First-principles data

Within r2SCAN, tetragonal LaOF (P4/nmm, #129) (at 600 K) is found to have a lattice thermal conductivity κ_L in the a direction of 4.1 W/m-K, a lattice thermal conductivity κ_l in the b direction of 4.1 W/m-K and a κ_ph ∥ c of 2.3 W/m-K.

Within r2SCAN, LaAsO4 (I41/a) (at 300 K) is found to have a lattice thermal conductivity of 6.3 W/m-K, a lattice thermal conductivity κ_l in the absence of isotopic disorder of 6.3 W/m-K, a κ_ph with boundary scattering for 100 nm grains of 4.5 W/m-K, a lattice thermal diffusivity α_L of 2.7 mm²/s, a constant-volume heat capacity of 2.33 MJ/(m³ K) and a heat-capacity-weighted relative anharmonic linewidth (% of phonon frequency) of 1.3.

ordered Ga0.5Al0.5N (Pmc21, #26) (at 600 K) was studied in r2SCAN, where its lattice thermal conductivity equals 53 W/m-K, its lattice thermal conductivity κ_l in the absence of isotopic disorder equals 54 W/m-K, its κ_ph with boundary scattering for 100 nm grains equals 22 W/m-K, its lattice thermal diffusivity α_L equals 16 mm²/s, its constant-volume heat capacity equals 3.36 MJ/(m³ K) and its heat-capacity-weighted relative anharmonic linewidth (% of phonon frequency) equals 0.75.

TlRe3Se4Cl2 (P-1, #2) (at 600 K) was studied in r2SCAN+rVV10, where its lattice thermal conductivity equals 0.33 W/m-K, its lattice thermal conductivity κ_l in the absence of isotopic disorder equals 0.34 W/m-K, its κ_ph with boundary scattering for 100 nm grains equals 0.31 W/m-K, its lattice thermal diffusivity α_L equals 0.19 mm²/s, its constant-volume heat capacity equals 1.72 MJ/(m³ K) and its heat-capacity-weighted relative anharmonic linewidth (% of phonon frequency) equals 5.0.

Within r2SCAN, ordered AuIn0.5Ga0.5O3 (C2/c, #15) (at 300 K) is found to have a lattice thermal conductivity of 3.8 W/m-K, a lattice thermal conductivity κ_l in the absence of isotopic disorder of 3.8 W/m-K, a κ_ph with boundary scattering for 100 nm grains of 2.9 W/m-K, a lattice thermal diffusivity α_L of 1.4 mm²/s, a constant-volume heat capacity of 2.68 MJ/(m³ K) and a heat-capacity-weighted relative anharmonic linewidth (% of phonon frequency) of 3.7.

Within r2SCAN+U, SrZnNi(PO4)2 (P-1, #2) (at 600 K) is found to have a lattice thermal conductivity of 1.6 W/m-K, a lattice thermal conductivity κ_l in the absence of isotopic disorder of 1.6 W/m-K, a κ_ph with boundary scattering for 100 nm grains of 1.4 W/m-K, a lattice thermal diffusivity α_L of 0.52 mm²/s, a constant-volume heat capacity of 3.09 MJ/(m³ K) and a heat-capacity-weighted relative anharmonic linewidth (% of phonon frequency) of 5.4.

Within r2SCAN+rVV10, CaLa2Se4 (P2/m, #10) (at 600 K) is found to have a lattice thermal conductivity κ_L in the a direction of 1.5 W/m-K, a lattice thermal conductivity κ_l in the b direction of 1.9 W/m-K and a κ_ph ∥ c of 1.1 W/m-K.

Ba2CaTe3 (P-3m1, #164) (at 300 K) was studied in r2SCAN+rVV10, where its lattice thermal conductivity κ_L in the a direction equals 3.7 W/m-K, its lattice thermal conductivity κ_l in the b direction equals 3.7 W/m-K and its κ_ph ∥ c equals 4.4 W/m-K.

Within r2SCAN, Ca3C3Se (P1, #1) (at 300 K) is found to have a lattice thermal conductivity of 2.9 W/m-K, a lattice thermal conductivity κ_l in the absence of isotopic disorder of 2.9 W/m-K, a κ_ph with boundary scattering for 100 nm grains of 2.3 W/m-K, a lattice thermal diffusivity α_L of 1.6 mm²/s, a constant-volume heat capacity of 1.81 MJ/(m³ K) and a heat-capacity-weighted relative anharmonic linewidth (% of phonon frequency) of 3.0.

Sr2Zn2O2SeS (P3m1) (at 300 K) was studied in r2SCAN, where its lattice thermal conductivity κ_L in the a direction equals 5.2 W/m-K, its lattice thermal conductivity κ_l in the b direction equals 5.2 W/m-K and its κ_ph ∥ c equals 3.1 W/m-K.

Nb5N6 (P63/mcm) (at 600 K) was studied in r2SCAN (remark: metallic, and in good metals electrons carry most of the heat; by r2SCAN, their part is 4.7 W/(m K) at 300 K; the lattice part leaves out scattering by electrons, so may be too high), where its lattice thermal conductivity equals 5.7 W/m-K, its lattice thermal conductivity κ_l in the absence of isotopic disorder equals 5.7 W/m-K, its κ_ph with boundary scattering for 100 nm grains equals 4.6 W/m-K, its lattice thermal diffusivity α_L equals 1.7 mm²/s, its constant-volume heat capacity equals 3.42 MJ/(m³ K) and its heat-capacity-weighted relative anharmonic linewidth (% of phonon frequency) equals 1.6.

CuNi2IrO6 (R3, #146) (at 300 K) was studied in r2SCAN+U (remark: metallic, and in good metals electrons carry most of the heat; the lattice part leaves out scattering by electrons, so may be too high), where its lattice thermal conductivity κ_L in the a direction equals 9.2 W/m-K, its lattice thermal conductivity κ_l in the b direction equals 9.2 W/m-K and its κ_ph ∥ c equals 9.3 W/m-K.

Zn2Mn(PO4)2 (P21/c, #14) (at 600 K) was studied in r2SCAN+U, where its lattice thermal conductivity κ_L in the a direction equals 1.4 W/m-K, its lattice thermal conductivity κ_l in the b direction equals 1.1 W/m-K and its κ_ph ∥ c equals 1.3 W/m-K.

Within r2SCAN, MgBeO2 (Pna21, #33) (at 300 K) is found to have a lattice thermal conductivity κ_L in the a direction of 21 W/m-K, a lattice thermal conductivity κ_l in the b direction of 24 W/m-K and a κ_ph ∥ c of 26 W/m-K.

FeSi4P4 (P1, #1) (at 600 K) was studied in r2SCAN, where its lattice thermal conductivity κ_L in the a direction equals 20 W/m-K, its lattice thermal conductivity κ_l in the b direction equals 19 W/m-K and its κ_ph ∥ c equals 20 W/m-K.

Within r2SCAN, CaSc2O4 (Cmcm, #63) (at 300 K) is found to have a lattice thermal conductivity of 11 W/m-K, a lattice thermal conductivity κ_l in the absence of isotopic disorder of 11 W/m-K, a κ_ph with boundary scattering for 100 nm grains of 7.7 W/m-K, a lattice thermal diffusivity α_L of 4.0 mm²/s, a constant-volume heat capacity of 2.74 MJ/(m³ K) and a heat-capacity-weighted relative anharmonic linewidth (% of phonon frequency) of 1.6.

MnAlO(PO4) (P21/c) (at 600 K) was studied in r2SCAN+U, where its lattice thermal conductivity κ_L in the a direction equals 2.3 W/m-K, its lattice thermal conductivity κ_l in the b direction equals 2.7 W/m-K and its κ_ph ∥ c equals 3.0 W/m-K.

ordered Y2Te0.5Se2.5 (C2/m, #12) (at 600 K) was studied in r2SCAN+rVV10, where its lattice thermal conductivity κ_L in the a direction equals 1.3 W/m-K, its lattice thermal conductivity κ_l in the b direction equals 2.4 W/m-K and its κ_ph ∥ c equals 1.0 W/m-K.

Al4VO7 (Cmcm, #63) (at 600 K) was studied in r2SCAN+U, where its lattice thermal conductivity equals 8.0 W/m-K, its lattice thermal conductivity κ_l in the absence of isotopic disorder equals 8.0 W/m-K, its κ_ph with boundary scattering for 100 nm grains equals 5.9 W/m-K, its lattice thermal diffusivity α_L equals 2.5 mm²/s, its constant-volume heat capacity equals 3.19 MJ/(m³ K) and its heat-capacity-weighted relative anharmonic linewidth (% of phonon frequency) equals 1.7.

CuInGa4Te8 (P-42m, #111) (at 600 K) was studied in r2SCAN+rVV10, where its lattice thermal conductivity equals 2.1 W/m-K, its lattice thermal conductivity κ_l in the absence of isotopic disorder equals 2.1 W/m-K, its κ_ph with boundary scattering for 100 nm grains equals 1.5 W/m-K, its lattice thermal diffusivity α_L equals 1.5 mm²/s, its constant-volume heat capacity equals 1.34 MJ/(m³ K) and its heat-capacity-weighted relative anharmonic linewidth (% of phonon frequency) equals 3.1.

CrMoSe4 (P-6m2, #187) (at 300 K) was studied in r2SCAN+rVV10 (remark: metallic, and in good metals electrons carry most of the heat; the lattice part leaves out scattering by electrons, so may be too high), where its lattice thermal conductivity κ_L in the a direction equals 40 W/m-K, its lattice thermal conductivity κ_l in the b direction equals 40 W/m-K and its κ_ph ∥ c equals 1.1 W/m-K.

Within r2SCAN, CaTa2O3(PO4)2 (C2/c, #15) (at 300 K) is found to have a lattice thermal conductivity κ_L in the a direction of 3.7 W/m-K, a lattice thermal conductivity κ_l in the b direction of 2.1 W/m-K and a κ_ph ∥ c of 3.2 W/m-K.

CePtBi (F-43m) (at 300 K) was studied in r2SCAN+rVV10, where its lattice thermal conductivity equals 3.0 W/m-K, its lattice thermal conductivity κ_l in the absence of isotopic disorder equals 3.0 W/m-K, its κ_ph with boundary scattering for 100 nm grains equals 2.0 W/m-K, its lattice thermal diffusivity α_L equals 1.9 mm²/s, its constant-volume heat capacity equals 1.53 MJ/(m³ K) and its heat-capacity-weighted relative anharmonic linewidth (% of phonon frequency) equals 1.3.

Within r2SCAN+U, fairfieldite (Ca2Mn(PO4)2·2H2O) (at 300 K) is found to have a lattice thermal conductivity κ_L in the a direction of 3.8 W/m-K, a lattice thermal conductivity κ_l in the b direction of 3.4 W/m-K and a κ_ph ∥ c of 3.0 W/m-K.

Within r2SCAN, ordered Mg0.25Zn0.75Se (I-42m, #121) (at 300 K) is found to have a lattice thermal conductivity κ_L in the a direction of 13 W/m-K, a lattice thermal conductivity κ_l in the b direction of 13 W/m-K and a κ_ph ∥ c of 13 W/m-K.

Within r2SCAN+U, rhodochrosite (MnCO3) (R-3c, #167) (at 300 K) is found to have a lattice thermal conductivity of 6.7 W/m-K, a lattice thermal conductivity κ_l in the absence of isotopic disorder of 6.7 W/m-K, a κ_ph with boundary scattering for 100 nm grains of 5.2 W/m-K, a lattice thermal diffusivity α_L of 2.6 mm²/s, a constant-volume heat capacity of 2.54 MJ/(m³ K) and a heat-capacity-weighted relative anharmonic linewidth (% of phonon frequency) of 1.7. Experimentally, it has a thermal conductivity of 3.85 W/(m K) (polycrystal, 97% dense, 304 K, measured on a machined disk).

ZnCoO3 (C2/c, #15) (at 300 K) was studied in r2SCAN+U, where its lattice thermal conductivity equals 11 W/m-K, its lattice thermal conductivity κ_l in the absence of isotopic disorder equals 11 W/m-K, its κ_ph with boundary scattering for 100 nm grains equals 5.4 W/m-K, its lattice thermal diffusivity α_L equals 3.6 mm²/s, its constant-volume heat capacity equals 3.01 MJ/(m³ K) and its heat-capacity-weighted relative anharmonic linewidth (% of phonon frequency) equals 1.3.

Within r2SCAN, GaCrV3Se8 (R3m, #160) (at 600 K) is found to have a lattice thermal conductivity κ_L in the a direction of 2.9 W/m-K, a lattice thermal conductivity κ_l in the b direction of 2.9 W/m-K and a κ_ph ∥ c of 2.9 W/m-K.

Within r2SCAN, SrAsO3 (P1) (at 300 K) is found to have a lattice thermal conductivity of 1.2 W/m-K, a lattice thermal conductivity κ_l in the absence of isotopic disorder of 1.2 W/m-K, a κ_ph with boundary scattering for 100 nm grains of 1.0 W/m-K, a lattice thermal diffusivity α_L of 0.61 mm²/s, a constant-volume heat capacity of 1.93 MJ/(m³ K) and a heat-capacity-weighted relative anharmonic linewidth (% of phonon frequency) of 6.5.

BaCaPb (Pnma, #62) (at 300 K) was studied in r2SCAN, where its lattice thermal conductivity κ_L in the a direction equals 1.5 W/m-K, its lattice thermal conductivity κ_l in the b direction equals 2.1 W/m-K and its κ_ph ∥ c equals 1.6 W/m-K.

SnVO4 (I41md, #109) (at 300 K) was studied in r2SCAN+U, where its lattice thermal conductivity κ_L in the a direction equals 5.0 W/m-K, its lattice thermal conductivity κ_l in the b direction equals 5.0 W/m-K and its κ_ph ∥ c equals 5.0 W/m-K.

ordered Hg0.5Zn0.5Se (Pmn21, #31) (at 300 K) was studied in r2SCAN+rVV10, where its lattice thermal conductivity κ_L in the a direction equals 1.1 W/m-K, its lattice thermal conductivity κ_l in the b direction equals 0.51 W/m-K and its κ_ph ∥ c equals 0.75 W/m-K.